Calculated properties

Sr2IrCd (Cm)
functional: optB88-vdW
atomic volume: 34.6 Å³/atom

Sc3Pd2Au (P4/mmm)
functional: SG4
atomic volume: 18.0 Å³/atom

MgCd4S5 (R3m)
functional: mBEEF
atomic volume: 25.1 Å³/atom

ZrWCoSi2 (I-4m2), (110) plane strained biaxially by +1.5%
functional: r2SCAN
atomic volume: 15.5 Å³/atom

D022 VNi3
functional: SevenNet-0 (machine-learned potential)
atomic volume: 11.2 Å³/atom
measured: volume = 11.31 Å³/atom (diffraction)

InAl3P2As2 (R3m)
functional: r2SCAN
atomic volume: 23.0 Å³/atom

MgLaNi2As2 (P-3m1)
functional: HSE06
atomic volume: 17.2 Å³/atom

HfNbSi2C4 (P3m1)
functional: r2SCAN
atomic volume: 12.7 Å³/atom

NaAuSrSe2 (P2/c)
functional: MACE-MPA-0 (machine-learned potential)
atomic volume: 28.2 Å³/atom

Mg2VI6 (P-31m)
functional: LDA
atomic volume: 31.8 Å³/atom

ZrMn2O6 (P-31m), at 2.5 GPa
functional: HSE06
remark: not the ground state
atomic volume: 10.2 Å³/atom

TaVGa (Imma), (100) plane strained biaxially by +0.5%
functional: r2SCAN
atomic volume: 15.2 Å³/atom